Simulation summary

With r2SCAN, we obtain for lead polonide (space group F-43m, No. 216) an electron effective mass of 0.49 m_e. With HSE06, we obtain for KNaHfF6 (space group P312) a calculated band gap of 9.3 eV. Calculations on Nb4Co3Ir (space group I4/mmm) (-4.5% uniaxial strain along [110], other dimensions held) with HSE06 (remark: without LO-TO splitting) yield a highest zone-center phonon of 303 cm-1. Calculations on chalcopyrite zinc silicon nitride with PET-MAD-S 1.6 (machine-learned potential) (remark: without LO-TO splitting) yield a highest zone-center phonon of 877 cm-1. Calculations on β-strontium dibromide (space group Fm-3m, No. 225) with PET-OMAD-S+D3(BJ) (machine-learned potential) yield a lowest optical phonon at the zone centre (negative if imaginary) of 116.3 cm⁻¹. In experiments on ZnTe (F-43m) at ambient pressure, the volume is 28.22 Å³/atom (diffraction). Calculations on cubic zinc telluride (pressurized to 2 GPa) with PBEsol yield a volume of 27 Å³/atom. With HISS, we obtain for intermetallic HfZr<sub>3</sub>Hg<sub>2</sub> (space group P4mm, No. 99) (in the HfZr<sub>3</sub>Pt<sub>2</sub> lattice) a density of states within about 0.2 eV of the Fermi level of 0.521 states/eV per atom. With HSE06, we obtain for intermetallic Sc<sub>2</sub>NiZn (space group Amm2, No. 38) a volume of 18 Å³/atom. Calculations on P<sub>3</sub>PbSbSn<sub>2</sub>Zn (space group P1, No. 1) with PBEsol yield a volume of 27 Å³/atom. With PET-MAD-S 1.6 (machine-learned potential), we obtain for AlAs<sub>2</sub>Ga<sub>3</sub>P<sub>2</sub> (space group P3m1, No. 156) a formation energy of -0.5 eV/atom. Calculations on the scandium tungsten oxide Sc<sub>3</sub>WO (space group Pm-3m, No. 221) with PBEsol yield a volume of 16 Å³/atom. In the lab, unstrained CdSe (zincblende, F-43m) shows a band gap of 1.7 eV (300 K). Calculations on cubic cadmium(II) selenide (space group F-43m, No. 216) (-1% (110) biaxial strain) with HSE06 yield a calculated smallest direct gap of 1.467 eV, an energy relative to the unstrained cell of 1.405 meV/atom and a mean in-plane stress, positive in tension of -0.789 GPa. Calculations on S<sub>3</sub>SeSn<sub>2</sub> (space group R-3m, No. 166) with WC yield a calculated band gap of 0.8 eV. Calculations on Nb3Pt2 (space group I4/mmm) with r²SCAN+rVV10 yield a density of states within about 0.2 eV of the Fermi level of 0.670 states/eV per atom. Calculations on the yttrium aluminum gallium nitride Y<sub>2</sub>AlGaN<sub>4</sub> (space group C2/m, No. 12) with PBEsol yield a static dielectric constant of 40. Calculations on TiCoSi (space group P-62m) with PBEsol+DMFT yield a largest lasting moment of a d shell in the paramagnet of 0.178 μB, a largest instantaneous moment of a d shell of 1.609 μB and a mass enhancement of the quasiparticles of 1.292. Calculations on the copper hafnium phosphide Cu<sub>2</sub>HfP<sub>2</sub> (space group P-3m1, No. 164) (pressurized to 4 GPa) with optB88-vdW yield a volume of 15 Å³/atom. With HSE06, we obtain for B<sub>5</sub>N<sub>2</sub>P<sub>2</sub>Sb (space group R3m, No. 160) a volume of 10 Å³/atom. With HSE06, we obtain for intermetallic Cu<sub>3</sub>ZnGa<sub>2</sub> (space group P4/mmm, No. 123) (remark: doubtful: the cell is unstable against strain in DFT) a bulk modulus of 104 GPa. Calculations on intermetallic PdGa<sub>7</sub> (space group Fm-3m, No. 225) with PET-OMAD-S (machine-learned potential) yield a volume of 17 Å³/atom. As measured, NbIr3 (Pm-3m) has a volume of 14.75 Å³/atom (diffraction). With HSE06, we obtain for NbIr3 (space group Pm-3m) a volume of 15 Å³/atom. Calculations on TaTiFe4 (space group F-43m) with LDA yield a magnetic moment of 0.8 μB/atom. Calculations on intermetallic IrRu<sub>3</sub> (space group Pmmm, No. 47) with HSE06 yield a volume of 13 Å³/atom. With PET-MAD-S 1.6 (machine-learned potential), we obtain for C<sub>2</sub>MoSiTi<sub>2</sub> (space group P3m1, No. 156) a formation energy of -0.7 eV/atom.